Computed values

Within HSE06, CaSr2As2 [P-3m1, no. 164] is found to have a calculated band-gap energy of 1.16 eV. Ca3Hf2O7 [I4/mmm, no. 139] was studied in WC, where its harmonic average of the effective mass of holes over crystal directions equals 1.323 m_e. Within r2SCAN, Sc2VAlN [P4/mmm, no. 123] is found to have an enthalpy of formation of -1.02 eV atom⁻¹. Within rSCAN, KClF2 [R-3m] (remark: doubtful: it includes the strain energy of another functional's geometry) is found to have an enthalpy of formation of -1.79 eV atom⁻¹. IrAl4 [R-3m] was studied in PBEsol, where its average DOS within approximately ±0.2 eV of the Fermi level equals 0.415 states/eV per atom. Within r²SCAN+SOC, Ba4SSe3 [Cmmm] (-2.4% biaxial strain in the (100) plane) is found to have a cell volume per atom of 34.7 Å3/atom. Within HSE06+D3, HfS2 [R-3m] (-0.5% uniaxial strain along [0001]) is found to have a cell volume per atom of 23.1 Å3/atom. Al2SnS [I-42d, no. 122] was studied in mTASK, where its harmonic average of the effective mass of holes over crystal directions equals 1.732 m_e. Within HSE06+D3(BJ), Zr2SSe2Te [P3m1, no. 156] (cell parameters taken from Sn2SSe2Te) is found to have a calculated band-gap energy of 0.17 eV. Within HSE06, WMoN2 [P3m1, no. 156] is found to have an enthalpy of formation of 0.01 eV atom⁻¹. InAl3P3As [Pmm2, no. 25] was studied in PBEsol (remark: without LO-TO splitting), where its highest optical phonon frequency at Γ equals 438 cm^-1. InGa5Te3Se3 [Cm, no. 8] (uniaxially strained by +2% along [010]) was studied in r²SCAN+D3(BJ), where its E(ε) − E(0) equals 2.371 meV/atom and its axial stress under uniaxial loading (tensile positive) equals 1.303 GPa. Sc2Co3Ir3B4 [Cmmm, no. 65] was studied in GAM (remark: doubtful: the cell and its end members may not have kept one structure), where its mixing energy relative to ScIr3B2 and ScCo3B2 in the P6/mmm structure equals 39.55 meV/atom. Mg3Zr4Al [P4/mmm, no. 123] was studied in r2SCAN, where its cell volume per atom equals 21.2 Å3/atom. VSn2Se6 [R-3, no. 148] was studied in rVV10 (remark: not the ground state; doubtful), where its K0 equals 41 GPa. CaZr2Pd2 [I4/mmm, no. 139] was studied in WC, where its calculated band-gap energy equals 0.00 eV. Within r2SCAN, Ba4SrTe5 [R-3m, no. 166] is found to have an electron band mass of 0.39 m_e. Within HSE06, In3Al2As3Sb2 [R3m, no. 160] is found to have a cell volume per atom of 28.7 Å3/atom. Heusler LuPd2Sn (cell parameters taken from ScPd2Sn) was studied in r2SCAN, where its λep equals 0.633 and its electron mean free path λ (300 K) equals 5.056 nm. When unstrained LuPd2Sn (Fm-3m) is measured, the electron–phonon coupling constant is 0.58 (polycrystal, by McMillan's formula, inverted McMillan formula from Tc and the Debye temperature). Within HSE06, HfFeIrGa [F-43m] is found to have a K0 of 216 GPa. SbGaPAs [R3m, no. 160] was studied in HSE06, where its cell volume per atom equals 28.7 Å3/atom. Within SevenNet-l3i5 (machine-learned potential), Sr2NiCuAs2 [P-6m2, no. 187] is found to have a Hill-averaged shear modulus GH of 29.56 GPa, a modulus of elasticity (Hill average) of 75.96 GPa, a C11 of 112.4 GPa, a C12 of 45.24 GPa, a C13 of 35.66 GPa and a C33 of 81.30 GPa. SiSn [P6_3mc, no. 186] (-2% (0001) biaxial strain) was studied in LDA, where its cell volume per atom equals 25.9 Å3/atom. Within PET-OMat-S (machine-learned potential), TaNb3B2C2 [Cm, no. 8] is found to have an enthalpy of formation of -0.31 eV atom⁻¹.